SCAN predicts that GeSi2 (I4_1/amd) has a mean atomic volume of 20.7 Å³ per atom.
HSE06 gives CaYIr2Rh2 (Imm2) a mean atomic volume of 17.5 Å³ per atom.
r²SCAN+rVV10 predicts that PbZnBr2I2 (C2/m) has a mean atomic volume of 33.4 Å³ per atom.
r²SCAN gives SrMg5As4 (P-3m1) a mean atomic volume of 23.0 Å³ per atom.
PBEsol+D3 gives dicopper tin trisulfide (Cmc2_1) a mean atomic volume of 19.2 Å³ per atom. In experiments on Cu2SnS3 (Cc), the volume is 20.11 Å³/atom (diffraction).
r²SCAN predicts that KRb2Sc3Te6 (Cm) has a mean atomic volume of 33.9 Å³ per atom.
SevenNet-l3i5 (machine-learned potential) predicts that NbCr2C2 (R-3m) has a mean atomic volume of 10.6 Å³ per atom.
r²SCAN gives Be2Hg2ZnS5 (I-4m2) (-3.6% uniaxial strain along [110]) a mean atomic volume of 19.4 Å³ per atom.
PET-OMat-S (machine-learned potential) predicts that ScGaAl2N4 (Cmmm) (at 4 GPa) has a mean atomic volume of 9.5 Å³ per atom.
LDA gives YBrCl2 (P1) a mean atomic volume of 27.6 Å³ per atom.
SevenNet-0 (machine-learned potential) predicts that MgIn2SeS3 (P1) (+3.6% uniaxial strain along [100]) has a mean atomic volume of 27.4 Å³ per atom.
MACE-MPA-0 (machine-learned potential) gives TaV2Si6 (C222) a mean atomic volume of 13.3 Å³ per atom.
r²SCAN predicts that BeAg2Br4 (I-42m) has a mean atomic volume of 29.5 Å³ per atom.
SevenNet-0 (machine-learned potential) gives Sc2RuIr (P4/mmm) a mean atomic volume of 16.7 Å³ per atom.
HISS predicts that Li2InAlS2Se2 (P1) has a mean atomic volume of 22.6 Å³ per atom.
r²SCAN+rVV10 predicts that Cd2SnGeP4 (I-4) has a mean atomic volume of 23.7 Å³ per atom.
Stillinger-Weber (force field) gives ZnCd3SSe2Te (Amm2) a mean atomic volume of 27.0 Å³ per atom.
PBEsol gives Hf4PtCo (P4/mmm) a mean atomic volume of 18.0 Å³ per atom.
PBEsol gives SrCu3O4 (Cmmm) (-0.5% uniaxial strain along [010]) (remark: doubtful) a mean atomic volume of 13.1 Å³ per atom.
GFN1-xTB (tight binding) predicts that Ga3AlP4 (R3m) (-0.8% uniaxial strain along [0001]) has a mean atomic volume of 22.1 Å³ per atom.
rVV10 gives RhO2F6 (P-1) (at 8 GPa) a mean atomic volume of 10.8 Å³ per atom. In the lab, RhO2F6 (P-1) at ambient pressure shows a volume of 12.90 Å³/atom (diffraction).
r²SCAN predicts that RbBrF2 (P6_3/mmc) (+2% biaxial strain in the (0001) plane) has a mean atomic volume of 27.4 Å³ per atom.
r²SCAN predicts that CaHfSb2 (R3m) has a mean atomic volume of 28.4 Å³ per atom.
r²SCAN predicts that GaO (Imm2) (+0.5% uniaxial strain along [010]) has a mean atomic volume of 15.3 Å³ per atom.
PBEsol predicts that Ba4Hg2BiAsSb2 (Pm) has a mean atomic volume of 35.1 Å³ per atom.
r²SCAN gives Zr2Cu3Si (R-3m) a mean atomic volume of 15.0 Å³ per atom.
HSE06 predicts that Mo4W5 (P-3m1) has a mean atomic volume of 15.6 Å³ per atom.
rigid-ion Morse (force field) gives orthorhombic barium titanium oxide (remark: doubtful) a mean atomic volume of 12.8 Å³ per atom. Measurements on it find a volume of 12.85 Å³/atom (diffraction).
vdW-DF3-opt2 gives RbCsI2O6 (Pm) a mean atomic volume of 19.0 Å³ per atom.
r²SCAN predicts that BaMg2Sb2O8 (R-3) has a mean atomic volume of 14.3 Å³ per atom.
LDA predicts that Ni4Mg3In5 (P-43m) has a mean atomic volume of 18.2 Å³ per atom.
HSE06 predicts that Hf3TiCN3 (Amm2) has a mean atomic volume of 11.3 Å³ per atom.